{"compound": "ScCu₂InO₄", "space_group": "#12", "method": "LDA", "E_f [eV per atom]": -1.94}
{"compound": "Ni₄SiGe₃", "space_group": "#6", "system": "(100) in-plane biaxial strain of -2.4%, no out-of-plane cell relaxation", "method": "r²SCAN", "average nearest-neighbor distance ⟨dNN⟩ [Å]": 2.287, "shortest Si–neighbor distance in the first coordination shell [Å]": 2.240, "longest Si–X distance (X = first-shell neighbor) [Å]": 2.386}
{"compound": "SrSi₂", "space_group": "#164", "method": "PBEsol", "lowest zone-center optical phonon frequency (negative if imaginary) [cm⁻¹]": 156.1}
{"compound": "Li₂AgCrF₆", "space_group": "#14", "method": "PBE+U", "magnetic moment per atom [μ_B/atom]": 0.30}
{"compound": "α-SnSe", "space_group": "Pnma", "measured": "smallest direct gap 1.07 eV (orthorhombic (GeS-type, Pnma), single crystal, 20 K, photoreflectance)", "method": "HSE06", "computed direct gap Eg,dir [eV]": 1.294}
{"compound": "CdI2-type SnSe₂", "system": "+1.5% uniaxial deformation along [112̄0]", "measured": "unstrained SnSe2 (P-3m1): a = 3.81, c = 6.14 Å (single crystal); unstrained SnSe2 (trigonal, P-3m1): density 6.01 g/cm³", "method": "PBE+D3(BJ)", "cell parameter a [Å]": 3.847, "unit cell dimension c [Å]": 5.965, "density [g/cc]": 5.955, "average nearest-neighbor distance ⟨dNN⟩ [Å]": 2.725, "shortest Se–neighbor distance in the first coordination shell [Å]": 2.725, "longest Se–X distance (X = first-shell neighbor) [Å]": 2.744}
{"compound": "GaAl5As6", "space_group": "P3m1", "method": "r²SCAN", "directionally averaged hole effective mass (harmonic mean) [m0]": 0.248}
{"compound": "ZnCl₂", "space_group": "#166", "method": "LDA", "electron band mass [m0]": 0.34}
{"compound": "Er₂YCo", "space_group": "#62", "method": "PBE", "E_f [eV per atom]": -0.17}
{"compound": "NbSnSe4", "space_group": "P2/m", "method": "PBE+D3(BJ)", "mean atomic volume [Å^3/atom]": 23.9}
{"compound": "TaZrC2", "space_group": "R-3m", "system": "on the lattice of HfZrC2", "method": "r²SCAN", "density of electronic states g(E) within roughly 0.2 eV on either side of the Fermi level [states/eV per atom]": 0.235}
{"compound": "ZrTa₃Si₄", "space_group": "#6", "method": "PBEsol", "average distance from the Ta site to its 7 nearest neighbors [Å]": 2.653}
{"compound": "CdHgZnSe₃", "space_group": "#156", "method": "PBEsol", "bulk modulus B [GPa]": 55}
{"compound": "Cd₃S₂Se", "space_group": "#156", "system": "ε_biax = +1.5% in the (0001) plane", "method": "Stillinger-Weber (force field)", "energy relative to the unstrained structure [meV per atom]": 4.589, "mean in-plane stress (negative in compression) [GPa]": 1.860}
{"compound": "Cd4Hg2STe5", "space_group": "P3m1", "method": "PBE", "remark": "doubtful", "single-crystal elastic constant C44 [GPa]": 11.28, "Poisson's ratio (Hill)": 0.358, "aggregate compressional wave velocity VP [km/s]": 2.906, "aggregate shear-wave velocity VS [km/s]": 1.367, "Debye temperature from elastic constants [K]": 140.4}
{"compound": "MgSn₂ZnO₄", "space_group": "#107", "method": "PBE+D3", "directionally averaged hole effective mass (harmonic mean) [m0]": 1.462}
{"compound": "SnPI", "space_group": "#8", "method": "PBEsol", "directionally averaged hole effective mass (harmonic mean) [m0]": 0.604, "shear modulus (VRH average) [GPa]": 11.84, "modulus of elasticity (Hill average) [GPa]": 30.51}
{"compound": "BaSiO₃", "space_group": "#38", "system": "ε_biax = -2% in the (001) plane", "method": "RPBE", "computed direct gap Eg,dir [eV]": 3.384}
{"compound": "Hf₃Nb₂O₁₀", "space_group": "#139", "method": "r²SCAN", "mean atomic volume [Å^3/atom]": 10.5}
{"compound": "A15 Nb₃Al", "system": "ε_biax = -2% in the (001) plane", "method": "RPBE", "density of electronic states g(E) within roughly 0.2 eV on either side of the Fermi level [states/eV per atom]": 1.251}
{"compound": "trigonal Se", "system": "ε_biax = +0.8% in the (101̄0) plane", "measured": "unstrained Se (P3121): volume 27.26 Å³/atom (diffraction)", "method": "vdW-DF-cx", "mean atomic volume [Å^3/atom]": 24.4}
{"compound": "β-SnS", "space_group": "#63", "system": "+1.2% uniaxial deformation along [001]", "measured": "unstrained SnS (orthorhombic, Pnma): electron mass 0.45 m_e (density-of-states)", "method": "rev-vdW-DF2", "electron band mass [m0]": 0.20}
{"compound": "FeCo₂CSn", "space_group": "#123", "system": "ε_biax = -0.75% in the (001) plane", "method": "PBE", "computed energy gap [eV]": 0.00}
{"compound": "ZnSb₂", "space_group": "#205", "method": "PBE", "density of electronic states g(E) within roughly 0.4 eV on either side of the Fermi level [states/eV per atom]": 0.538}
{"compound": "Li₈HfO₆", "space_group": "#148", "system": "(112̄0) in-plane biaxial strain of +2.4%, no out-of-plane cell relaxation", "method": "PBE", "computed direct gap Eg,dir [eV]": 5.365}
{"compound": "HfSiO₄", "space_group": "#65", "measured": "HfSiO4 (I41/amd): volume 10.73 Å³/atom (diffraction)", "method": "PBEsol", "mean atomic volume [Å^3/atom]": 10.1}
{"compound": "AlBN2", "space_group": "P-4m2", "method": "r2SCAN0", "computed direct gap Eg,dir [eV]": 5.501}
{"compound": "HfZrGe2O8", "space_group": "I-4", "system": "-1% biaxial strain in the (001) plane", "method": "PBEsol", "mean atomic volume [Å^3/atom]": 10.3}
{"compound": "Rb8GaNbO8", "space_group": "C2/m", "method": "SevenNet-l3i5 (machine-learned potential)", "remark": "without LO-TO splitting", "maximum zone-center phonon frequency (no LO-TO splitting) [cm⁻¹]": 721}
{"compound": "simple cubic Bi", "measured": "Bi (R-3m): volume 34.99 Å³/atom (4 K, diffraction)", "method": "PBE", "mean atomic volume [Å^3/atom]": 35.0}
{"compound": "TiSiC2", "space_group": "R3m", "method": "PET-OMAD-S (machine-learned potential)", "single-crystal elastic constant C44 [GPa]": 35.54, "Poisson's ratio (Hill)": 0.329}
{"compound": "AuScI₄", "space_group": "#12", "system": "under 3 GPa", "method": "LDA", "remark": "doubtful: the gap is so narrow that the bands may be crossed or inverted", "computed direct gap Eg,dir [eV]": 0.143}